DFT-r2SCAN predicts that PbSnSSe [R3m, No. 160] (P = 4.5 GPa) (remark: without LO-TO splitting) has a highest-frequency Γ mode without LO–TO splitting of 202 cm⁻¹.
DFT (LDA) gives Ca4SbTe2Cl [I4/mmm] (remark: without LO-TO splitting) a highest-frequency Γ mode without LO–TO splitting of 201 cm⁻¹.
DFT-r2SCAN gives ZnS [P3m1, No. 156] ((10-10) plane strained biaxially by +2%, remaining dimensions unchanged) (remark: without LO-TO splitting) a highest-frequency Γ mode without LO–TO splitting of 326 cm⁻¹. In experiments on unstrained ZnS (F-43m), the highest zone-centre phonon is 278 cm⁻¹ (at 16 K, by Raman scattering).
HISS gives LaPd₄Al₃ [R-3m, No. 166] (remark: without LO-TO splitting) a highest-frequency Γ mode without LO–TO splitting of 335 cm⁻¹.
r2SCAN+D3(BJ) predicts that LaSc₂LuO₆ [P3m1, No. 156] (fixed LaY₂LuO₆ cell) (remark: without LO-TO splitting) has a highest-frequency Γ mode without LO–TO splitting of 661 cm⁻¹.
PET-OMat-S (machine-learned potential) gives C15 NbCr₂ (+1.2% uniaxial strain parallel to [110]) (remark: without LO-TO splitting) a highest-frequency Γ mode without LO–TO splitting of 388 cm⁻¹.
DFT-HSE06 gives ordered TaSi₀.₅Ge₀.₅ [P2/m, No. 10] (remark: without LO-TO splitting) a highest-frequency Γ mode without LO–TO splitting of 382 cm⁻¹.
rVV10 gives GaSeF [P21/m] (remark: without LO-TO splitting) a highest-frequency Γ mode without LO–TO splitting of 583 cm⁻¹.
PET-OMat-S (machine-learned potential) gives Sr₅MgS₆ [C2/m, No. 12] (-2.4% uniaxial strain parallel to [010]) (remark: without LO-TO splitting) a highest-frequency Γ mode without LO–TO splitting of 261 cm⁻¹.
N12 gives Nb₂Co [I4/mmm, No. 139] (remark: without LO-TO splitting) a highest-frequency Γ mode without LO–TO splitting of 217 cm⁻¹.
DFT-PBEsol predicts that GaPOS₃ [P1, No. 1] (-1.2% uniaxial strain parallel to [001]) (remark: without LO-TO splitting) has a highest-frequency Γ mode without LO–TO splitting of 946 cm⁻¹.
PET-OMat-S (machine-learned potential) gives OsGaTl [I4mm] (remark: without LO-TO splitting) a highest-frequency Γ mode without LO–TO splitting of 206 cm⁻¹.
DFT-PBEsol gives ordered Ge₀.₇Si₀.₃ [R3m, No. 160] (remark: without LO-TO splitting) a highest-frequency Γ mode without LO–TO splitting of 464 cm⁻¹.
SevenNet-0 (machine-learned potential) gives V2FePd5 [I4/mmm] (remark: without LO-TO splitting) a highest-frequency Γ mode without LO–TO splitting of 230 cm⁻¹.
DFT-PBEsol gives Ba₂Cd₂As₂O [I4/mmm, No. 139] (fixed Ba₂Mg₂As₂O cell) (remark: without LO-TO splitting) a highest-frequency Γ mode without LO–TO splitting of 455 cm⁻¹.
DFT-PBEsol predicts that V₄SiSnC₂ [P-6m2, No. 187] (fixed V₄GaSnC₂ cell) (remark: without LO-TO splitting) has a highest-frequency Γ mode without LO–TO splitting of 679 cm⁻¹.
DFT-PBEsol predicts that Li₂MgHgN₂ [R3m, No. 160] (remark: without LO-TO splitting) has a highest-frequency Γ mode without LO–TO splitting of 519 cm⁻¹.
DFT-r2SCAN gives cubic CdS [F-43m, No. 216] (+1.6% uniaxial strain parallel to [111]) (remark: without LO-TO splitting) a highest-frequency Γ mode without LO–TO splitting of 226 cm⁻¹. As measured, CdS (F-43m) has a highest zone-centre phonon of 246 cm⁻¹ (film, 4.1 nm, 100 K, in situ resonant Raman).
HISS gives LiNbO2 [P63/mmc] (-1% biaxial strain in the (10-10) plane) (remark: without LO-TO splitting) a highest-frequency Γ mode without LO–TO splitting of 767 cm⁻¹.
GFN1-xTB (tight binding) gives BeSe [P4/nmm, No. 129] (+0.5% uniaxial strain parallel to [100]) (remark: without LO-TO splitting) a highest-frequency Γ mode without LO–TO splitting of 501 cm⁻¹. As measured, BeSe (F-43m) has a highest zone-centre phonon of 501 cm⁻¹ (film, Raman scattering).
DFT-r2SCAN predicts that CaLaGa4 [Imm2] (remark: without LO-TO splitting) has a highest-frequency Γ mode without LO–TO splitting of 207 cm⁻¹.
DFT-HSE06 predicts that ordered Mg₀.₇₅Hg₀.₂₅S [Cmmm, No. 65] (remark: without LO-TO splitting) has a highest-frequency Γ mode without LO–TO splitting of 321 cm⁻¹.
PET-MAD-S 1.6 (machine-learned potential) predicts that RbAlSiO₄ [I-4, No. 82] (remark: without LO-TO splitting) has a highest-frequency Γ mode without LO–TO splitting of 1027 cm⁻¹.
DFT-r2SCAN predicts that InGa₆P₄Sb₃ [Cm, No. 8] (fixed InGa₆As₄Sb₃ cell) (remark: without LO-TO splitting) has a highest-frequency Γ mode without LO–TO splitting of 327 cm⁻¹.
DFT-r2SCAN gives Mg₂ScSn [P4/mmm, No. 123] (P = 6 GPa) (remark: without LO-TO splitting) a highest-frequency Γ mode without LO–TO splitting of 311 cm⁻¹.
DFT-r2SCAN predicts that Au₂Ga₂Te₃Se [C2, No. 5] (biaxially strained by -2.4% in the (001) plane) (remark: without LO-TO splitting) has a highest-frequency Γ mode without LO–TO splitting of 226 cm⁻¹.
DFT-PBEsol predicts that BeZnHgTe3 [Cc] (remark: without LO-TO splitting) has a highest-frequency Γ mode without LO–TO splitting of 454 cm⁻¹.
DFT-HSE06 gives Ta₃AlC₂ [P6₃/mmc, No. 194] (+1.5% uniaxial strain parallel to [0001]) (remark: without LO-TO splitting) a highest-frequency Γ mode without LO–TO splitting of 714 cm⁻¹.
DFT-PBEsol gives AgPd₅Al₄ [P4/mmm, No. 123] (remark: without LO-TO splitting) a highest-frequency Γ mode without LO–TO splitting of 324 cm⁻¹.
DFT-PBEsol gives LuMoO4Br [P-1] (+1.6% uniaxial strain along [001]) (remark: without LO-TO splitting) a highest-frequency Γ mode without LO–TO splitting of 942 cm⁻¹.
DFT-HSE06 gives NbNi₆Cd [P4/mmm, No. 123] (remark: without LO-TO splitting) a highest-frequency Γ mode without LO–TO splitting of 268 cm⁻¹.
DFT-r2SCAN predicts that CoCu₂Ag₂ [P3m1, No. 156] (P = 16 GPa) (remark: without LO-TO splitting) has a highest-frequency Γ mode without LO–TO splitting of 290 cm⁻¹.